First-principles data

compound	space group	experimental value	method	remark	net moment [μB/atom]
BaLa5Te8	I-4	-	r2SCAN+rVV10	-	0.00
wadeite-type Rb2SnSi3O9	-	-	r2SCAN+rVV10	-	0.00
tetragonal Cu2S	-	-	HSE06 hybrid DFT	-	0.00
CaFe2O4	Cmcm	-	r2SCAN+U+rVV10	-	0.00
BaGaBi2	I4/mmm	-	r2SCAN+rVV10	-	0.00
arsenopyrite-type FeAsTe	-	-	r2SCAN+rVV10	-	0.00
Be35NiSe36	P1	-	r2SCAN meta-GGA	-	0.00
Pb5Zr4TiO15	Cm	-	HSE06 hybrid DFT	-	0.00
CaPb31Se32	Pm-3m	-	r2SCAN+rVV10	-	0.00
ZrVFe	Amm2	-	r2SCAN meta-GGA	-	0.24
Sr2Ag3In	Cm	-	r2SCAN+rVV10	-	0.00
FeRh6B3	Cm	FeRh6B3 (alloy, P63mc): saturation moment per atom 0.36 μB (magnetisation measurement)	r2SCAN meta-GGA	-	0.49
TiTe5	Cmcm	-	optB86b-vdW	-	0.00
NiZr2S4	C2/m	-	r2SCAN meta-GGA	-	0.00
ScCo2Ga3	Cmcm	-	r2SCAN meta-GGA	-	0.00
Nb3Se2	I4/mmm	-	r2SCAN+rVV10	-	0.00
Mn16Rh15HgSi16	Cm	-	r2SCAN meta-GGA	-	1.27
Ba24RhMo7O48	P-1	-	r2SCAN meta-GGA	the magnetic order is undecided	0.04
Sc4TiCo5	P4/mmm	-	r2SCAN+rVV10	-	0.17
Cr5Te4Se4	C2/m	-	r2SCAN meta-GGA	-	1.10
Sr6P3N	R-3	-	r2SCAN meta-GGA	-	0.00
CrHf2O6	P-1	-	r2SCAN+U	-	0.22
CaLaFeMoO6	Pc	-	r2SCAN+U	-	0.30
Ba2ThS6	P42/nmc	-	r2SCAN meta-GGA	-	0.00